crystal, space group, system, method, result, experimental value
monoclinic Sc2GaAlO6, "Cm, #8", "Cl substituting for O (next to 1 Al, 1 Ga and 2 Sc), 1 out of 24", GGA-PBEsol, cell spin magnetic moment 0.926 μ_B; maximum atom-resolved spin moment 0.153 μ_B, -
gallium nitride (GaN), -, "(110)-cut slab, roughly 11 Å in thickness, outermost Ga sites occupied by Al", GGA-PBEsol, nearest-neighbor distance averaged over all atoms 1.891 Å; thickness t measured between outermost atomic centres 9.477 Å; shortest interatomic distance between a substituted site and the remainder of the film 1.798 Å, -
chalcopyrite copper indium sulfide, "I-42d, #122", -, GGA-PBEsol, a 5.481 Å; c lattice constant 11.02 Å, "a = 5.523, c = 11.125 Å (single crystal, powder X-ray diffraction)"
monoclinic Si8C7Ge, "Pm, #6", "As substituting for C (site 5 of 7), doped with 7.14% arsenic", GGA-PBE, density of electronic states g(E) within roughly 0.4 eV on either side of the Fermi level 0.112 states/eV per atom, -
cubic rubidium cadmium fluoride, "Pm-3m, #221", "Ba substituting for Rb, 1 out of 8", r2SCAN meta-GGA, a 4.449 Å; mean dopant–neighbour distance over the 12 closest atoms 2.933 Å; relative variation of the volume per atom 1.436 %, -
Co, Fm-3m, "(110) surface, 5.0 Å film", GGA-PBE, nearest-neighbor distance averaged over all atoms 2.398 Å; z_max − z_min of the slab's atomic positions 3.457 Å; shortest interatomic distance 2.398 Å, -
cubic yttrium hexaboride (YB6), "Pm-3m, #221", "(111) surface, t_film = 11.7 Å", DFT-LDA, computed band gap 0.00 eV, -
hexagonal close-packed zirconium, -, -, GGA-PBE, density of electronic states g(E) within roughly 0.2 eV on either side of the Fermi level 1.027 states/eV per atom; average band velocity magnitude at E_F 2.872 10⁵ m/s, -
GeSi4C, Cm, "(010) surface, 7.1 Å film", GGA-PBEsol, nearest-neighbor distance averaged over all atoms 2.022 Å; z_max − z_min of the slab's atomic positions 5.969 Å; shortest interatomic distance 1.797 Å, -
cubic SrTiO3, Pm-3m, "V substituting for Ti, 12.5% V", GGA-PBE, cell spin magnetic moment 1 μ_B; maximum atom-resolved spin moment 0.740 μ_B, -
2H-SnS2, P-3m1, "sheet, 3 layers", DFT-LDA, electron affinity 5.38 eV, "SnS2 (P-3m1): electron affinity 4.16 eV (single crystal, 300 K, slight surface contamination, possible band bending, XPS and IPES)"
orthorhombic tantalum pentoxide (Ta2O5), "Cmmm, #65", "(010) surface, t_film = 13.0 Å", r2SCAN meta-GGA, electron affinity 4.54 eV, Ta2O5 (phase not stated): electron affinity 3.2 eV